pyrite-type MgSe2 | r²SCAN (remark: doubtful: it includes the strain energy of another functional's geometry) | E_f -0.99 eV atom⁻¹
Co3Al2 (R-3m), +0.8% uniaxial strain along [0001] | r²SCAN | atomic volume 12.9 Å3/atom
monoclinic silica (P21/c, monoclinic) | r²SCAN | atomic volume 16.1 Å3/atom; vs experiment: SiO2 (P3121): volume = 12.62 Å³/atom (diffraction)
tetragonal Hf-Pd compound HfPd (P4/nmm, tetragonal) | PET-MAD-S 1.6 (machine-learned potential) | bulk modulus 116 GPa
tetragonal uranium palladium germanide (UPd2Ge2) (I4/mmm, tetragonal) | GGA-PBEsol (remark: not the ground state) | theoretical density 11.28 g/cm³ | mean nearest-neighbour distance 2.579 Å | a 4.097 Å | lattice parameter c 10.45 Å | mean distance d_avg of the 4 nearest atoms from the Pd site 2.492 Å; vs experiment: a = 4.2, c = 10.23 Å (ThCr2Si2 type)
monoclinic SnSeO5 (C2/c, monoclinic) | PET-OMat-S (machine-learned potential) (remark: without LO-TO splitting) | highest phonon wavenumber at q = 0 (without LO–TO splitting) 849 1/cm
XeF2 (I4/mmm), -0.75% uniaxial strain along [001] | rVV10 | atomic volume 20.5 Å3/atom
WSn2S6 (C2/m) | rev-vdW-DF2 | atomic volume 22.4 Å3/atom
tetragonal Ta-Pb compound Ta8Pb (I4/mmm, tetragonal) | r²SCAN | N(E) within ~0.2 eV of E_F 0.949 states/eV per atom
monoclinic Fe-Pt-Pd compound FePt2Pd6 (C2/m, monoclinic) | r²SCAN | atomic volume 14.8 Å3/atom
Sc2Ni2O7 (Fd-3m) | MGGAC | average electron effective mass 0.85 mₑ
orthorhombic Cu2GeSSe2 (Cmc21, orthorhombic) | GGA-PBEsol | atomic volume 20.2 Å3/atom
tetragonal uranium tungsten nitride (UWN4) (P4/mmm, tetragonal), ε_biax = +1.5% in the (001) plane | HSE12 | N(E) within ~0.2 eV of E_F 0.091 states/eV per atom | strain energy 11.51 meV/atom | average of the two in-plane principal stresses (tension taken as positive) 11.34 GPa
YMnC2 (Cmcm), spins 90° spiral | LDA (remark: doubtful: it includes the strain energy of another functional's geometry) | energy relative to the solution from a ferromagnetic initial guess 2.342 meV per Mn atom
hexagonal strontium nickelate, [1-100] axis strained uniaxially by -3% | LDA | calculated energy band gap 1.00 eV
Ti5Si3 (P63/mcm) | r²SCAN | optical reflectivity at a wavelength of 589 nm 57.09 % | index of refraction n for 589 nm light 3.143 | extinction coefficient k at 589 nm 3.484 | index of refraction n for 193 nm light 2.206 | extinction coefficient k at 193 nm 2.220
Ga3AlPAs3 (P3m1) | SCAN+rVV10 | hole conductivity effective mass (directional harmonic mean) 0.181 mₑ
tetragonal Sc-Rh-Pt compound Sc3Rh2Pt (P4/mmm, tetragonal), ε_biax = -2% in the (001) plane | GGA-PBEsol (remark: doubtful: the k-mesh, or the interpolation on it, may be too coarse) | N(E) within ~0.2 eV of E_F 0.415 states/eV per atom | strain energy 10.32 meV/atom | average of the two in-plane principal stresses (tension taken as positive) -4.359 GPa
Cs3K3As2 (R-3m) | MACE-MPA-0 (machine-learned potential) | atomic volume 53.2 Å3/atom
C28H22O2S4 (P21/c) | HLE17 | average electron effective mass 3.92 mₑ
monoclinic C18H16O4S2 (P21/c, monoclinic), at 2 GPa | r²SCAN+D3(BJ) (remark: doubtful: the cell isn't fully relaxed) | calculated smallest valence-to-conduction band gap at the same k-point 2.763 eV
C6H14AgN4O12 (P-1) | BEEF-vdW (remark: doubtful: it includes the strain energy of another functional's geometry) | E_f -0.74 eV atom⁻¹
Sr2PtCu (P63/mmc), +1.5% biaxial strain in the (0001) plane | GGA-PBEsol | N(E) within ~0.2 eV of E_F 0.671 states/eV per atom | strain energy 4.454 meV/atom | average of the two in-plane principal stresses (tension taken as positive) 1.486 GPa
MoCr3Al2C2 (P3m1) | r²SCAN+rVV10 | N(E) within ~0.2 eV of E_F 0.672 states/eV per atom